Calculated properties

| compound | symmetry | method | least direct gap by evGW0 [eV] | expt. |
|---|---|---|---|---|
| Be₂GeSiN₄ | #31 | evGW0 from r2SCAN | 6.65 | - |
| SrLaAlTiO₆ | #216 | evGW0 from r2SCAN | 5.42 | - |
| WMoTe4 | Pm | evGW0 from r2SCAN | 1.31 | - |
| AlTe (aluminum monotelluride) | #12 | evGW0 from r2SCAN | 2.87 | - |
| Ga₈SbBr₈Cl₇ | #3 | evGW0 from r2SCAN | 2.66 | - |
| LaNbO₄ (lanthanum niobate) | #141 | evGW0 from r2SCAN | 6.94 | LaNbO4 (C2/c): optical gap = 4.35 eV (from a fit that allows for excitons, at an unstated temperature, by diffuse reflectance, on a powder) |
| SrCaHf₂O₆ | #137 | evGW0 from r2SCAN | 6.88 | - |
| wurtzite aluminum phosphide | #186 | evGW0 from r2SCAN | 3.69 | AlP (zincblende, F-43m): smallest direct gap = 3.63 eV (4 K, optical) |